Computed values

* triclinic ordered AgAlSeTe0.5S0.5 [P1]: MACE-MPA-0 (machine-learned potential) enthalpy of formation -0.6 eV atom⁻¹
* rhombohedral TlYK2I6 [R3]: DFT (PBEsol) hole effective mass (harmonic mean over directions) 1.280 m0, Hill-averaged shear modulus G_H 3.55 GPa, modulus of elasticity (Hill average) 9.72 GPa, elastic stiffness coefficient c11 19.68 GPa, elastic stiffness coefficient c12 13.23 GPa
* monoclinic VCl2 (vanadium(II) chloride) [C2/m], +3% shear strain between [010] and [001]: rVV10 magnetic moment 0.0 μB per atom
* cubic AlLa3 [Pm-3m]: HSE06 hybrid DFT (remark: doubtful) average v_F 3.522 10⁵ m/s
* orthorhombic La2Mg [Cmcm]: DFT (PBEsol) enthalpy of formation 0.0 eV atom⁻¹
* triclinic ordered SrInAlTe2.5Se1.5 [P1]: r2SCAN meta-GGA low-frequency dielectric constant 11
* rhombohedral CdBe3S2Se2 [R3m]: SevenNet-l3i5 (machine-learned potential) bulk elastic modulus 75 GPa
* Ta3Co4Rh [Cmmm]: r2SCAN meta-GGA mean nearest-neighbour (NN) distance of cobalt for a coordination number of 12 2.691 angstrom
* tetragonal Ni2YSi2 [I4/mmm]: PET-OMAD-S (machine-learned potential) average volume per atom 15 Å³/atom; vs experiment: volume = 14.97 Å³/atom (diffraction)
* rhombohedral Al2O3 (alumina) [R-3]: r2SCAN meta-GGA low-frequency dielectric constant 9; vs experiment: Al2O3 (α, R-3c): static permittivity = 10 (ceramic)
* tetragonal RuNb2Ti2 [I4/mmm]: r2SCAN meta-GGA average DOS within approximately ±0.2 eV of the Fermi level 1.010 states/eV per atom
* Cd3Hg2Se2Te3 [R3m]: Stillinger-Weber (force field) Hill-averaged shear modulus G_H 19.96 GPa, modulus of elasticity (Hill average) 52.34 GPa, elastic stiffness coefficient c11 75.24 GPa, elastic stiffness coefficient c12 33.06 GPa, elastic stiffness coefficient c13 30.20 GPa, elastic stiffness coefficient c33 78.19 GPa
* monoclinic NbLaBa2O6 [C2/m]: DD-RSH-CAM+SOC calculated VBM–CBM gap 5.8 eV
* orthorhombic AtF3 [Cmcm]: PET-MAD-S 1.6+D3(BJ) (machine-learned potential) (remark: doubtful: it relaxed to a cell whose proportions differ from the given one's by over 8%; without LO-TO splitting) highest-frequency Γ mode without LO–TO splitting 534 1/cm
* tetragonal ZnBeTe2 [P-4m2], -1.6% uniaxial strain along [110]: HSE12s calculated direct gap E_g,dir 2.757 eV
* rhombohedral MgSn3Se2Te2 [R3m]: PET-OMat-S (machine-learned potential) bulk elastic modulus 32 GPa
* RuNO2F6 [Cmmm], at 6 GPa: rVV10 (remark: doubtful: it relaxed to a cell whose proportions differ from the given one's by over 8%) softest optical mode frequency at q = 0 (negative if unstable) -52.24 1/cm
* Be3Cd2Zn2Te7 [R3m]: PET-OMAD-S (machine-learned potential) bulk elastic modulus 49 GPa
* orthorhombic Pt5Mo [Cmmm]: r2SCAN meta-GGA enthalpy of formation -0.2 eV atom⁻¹
* monoclinic ordered Zn0.5Cd0.5Ga2O4 [C2/m], +1.2% shear strain between [001] and [010]: r²SCAN+D3(BJ)-ATM energy difference ΔE with respect to the unstrained lattice 0.265 meV per atom, shear component of the stress tensor 0.659 GPa
* Ba3Zn2Sb4 [C2/m]: HSE06 hybrid DFT average volume per atom 34 Å³/atom
* MgZn5SSe5 [Pm]: DFT (PBEsol) m_e* 0.11 m0
* tetragonal PdBi2 [I4/mmm]: DFT (PBEsol) average DOS within approximately ±0.2 eV of the Fermi level 0.423 states/eV per atom, average v_F 8.634 10⁵ m/s, Hill-averaged shear modulus G_H 19.36 GPa, modulus of elasticity (Hill average) 52.97 GPa, elastic stiffness coefficient c11 105.5 GPa, elastic stiffness coefficient c12 64.15 GPa
* orthorhombic Pb4SrSeS4 [Imm2]: DFT (PBEsol) polycrystalline shear wave velocity 2.080 km s⁻¹, θ_D from the mean sound velocity 231.3 K